DFT results

Pd2Si (palladium silicide) (No. 189), Si-on-Pd antisite, site of multiplicity 3 and symmetry m2m, lowest such form found; DFT (r2SCAN) (remark: the crystal distorts easily, so it may depend on the cell); relaxation volume in a 108-site supercell: 2.4 Å^3; Bader net charge of the silicon atom in the antisite defect: 0.48 e
intermetallic Sr5Sn3 (No. 140); DFT (r2SCAN) (remark: the structure isn't fully relaxed); unit cell dimension a: 8.607 Å; cell parameter along the c axis: 16.436 Å; vs measured: a = 8.54, c = 16.06 Å (single crystal, single-crystal X-ray diffraction)
an O vacancy with added NH near the interface of amorphous Al2O3 on amorphous InGaZnO4, 0.7 Å into the amorphous InGaZnO4 from interface 2; hybrid DFT (HSE06) (remark: one site in one model; not checked against measurements); BE relative to a free NH radical (positive = bound), charge state +1 initial and final: 4.55 eV; BE relative to a free NH radical (positive = bound), charge state 0 initial and final: 5.65 eV
melt-quenched amorphous InGaZnO4 (quench rate 270 K/ps), Ga atom (bonded to 4 O; 2.47 Å from the defect) at interstitial H (charge -1; as a hydroxyl; nearest metals Ga at 2.5 Å, Ga at 2.6 Å, Zn at 2.6 Å, In at 2.7 Å and Ga at 2.8 Å); DFT (r2SCAN) (remark: not checked against measurements; a learned potential made the glass; it may ionize in a larger cell; metals trap two of the electrons, and in HSE06 such forms are almost never as stable as charge +1; includes a lasting rearrangement of the glass; without the cell's charged background, about 0.2 eV higher per unit of positive charge; with the core hole its sign may differ); Ga 1s XPS binding energy shift (initial-state approximation) referenced to the mean of all Ga sites in the defect-free film: 0.51 eV; Ga 1s BE shift (initial state only, same atom, defective minus pristine): 0.45 eV